formula & space group & system & theory & remark & result & experiment \\
\hline
CaB₂S₄ & I4/m & - & RS-DDH & - & calculated band gap 4.26 eV & - \\
Ti5Te4 & I4/m & -3% uniaxial strain along [110], other dimensions held & DFT-PBEsol & - & density of states within about 0.2 eV of the Fermi level 0.699 states/eV per atom; energy relative to the unstrained cell 9.383 meV/atom; uniaxial stress, positive in tension -4.823 GPa & - \\
ZrTiO4 & P-421m & +2% uniaxial strain along [001] & DFT-PBEsol & doubtful & lowest optical phonon at the zone centre (negative if imaginary) 58.14 cm⁻¹ & - \\
MgLa2O4 & Cmce & - & DD-RSH-CAM & - & calculated band gap 5.88 eV & - \\
LuInCu2Te4 & P2/m & - & PET-OMat-S (machine-learned potential) & without LO-TO splitting & top optical phonon 168 cm⁻¹ & - \\
Sr₃Y₂MoO₉ & P3̄m1 & constrained to the Ba₃Y₂MoO₉ lattice & DFT-r2SCAN & doubtful: two programs disagree under PBEsol & hole mass (harmonic mean over directions) 1.385 m_e & - \\
Ba₂Al₃InO₈ & P3 & - & DFT-HSE06 & doubtful & hole mass (harmonic mean over directions) 2.836 m_e & - \\
Mg₂Al₂Te₅ & P3̄m1 & - & PBEsol+D3 & doubtful: it includes the strain energy of another functional's geometry & energy of formation -0.57 eV per atom & - \\
ZnHg₄Se₂Te₃ & I4̄m2 & - & DFT-r2SCAN & - & lattice constant a 4.477 Å; lattice constant c 31.67 Å; density 7.368 g/cm³; mean distance to the nearest neighbour 2.705 Å; shortest distance from Se to its first shell of neighbours 2.704 Å; longest distance from Se to its first shell of neighbours 2.705 Å & - \\
Sb₄Te₃ & R3̄m & ε_biax = -0.75% in the (0001) plane & SevenNet-l3i5+D3(BJ) (machine-learned potential) & - & volume 30.9 Å³ per atom & unstrained Sb4Te3 (R-3m): volume 31.50 Å³/atom (293 K, diffraction) \\
Mn₂Pt₁₀AsP & I4/mmm & ferromagnetic order & DFT-HSE06 & - & volume 15.4 Å³ per atom & - \\
MgLa4Ag2Zn & R-3m & +1% uniaxial strain along [0001] & DFT-r2SCAN & - & lattice constant a 5.426 Å; lattice constant c 26.80 Å; density 6.279 g/cm³; mean distance to the nearest neighbour 3.213 Å; shortest distance from Mg to its first shell of neighbours 3.403 Å; longest distance from Mg to its first shell of neighbours 3.675 Å & - \\
BaLiSi & P6₃/mmc & - & rMS-RPBEl & - & energy of formation -0.14 eV per atom & - \\
Ti2FePt9 & P4/mmm & - & optB88-vdW & not the ground state & density of states within about 0.4 eV of the Fermi level 0.729 states/eV per atom; spin polarisation near the Fermi level -30.88 %; largest spin moment on one atom 3.384 μB & - \\
Ir₂Ni & P3̄m1 & ε_biax = -0.75% in the (112̄0) plane & DFT-r2SCAN & - & lattice constant a 2.669 Å; lattice constant c 6.287 Å; density 18.86 g/cm³; mean distance to the nearest neighbour 2.549 Å; shortest distance from Ir to its first shell of neighbours 2.549 Å; longest distance from Ir to its first shell of neighbours 2.708 Å & - \\
Al₂SeSCl₂ & Pm & +1.2% [010] uniaxial strain & LDA (VWN) & - & calculated band gap 3.28 eV & - \\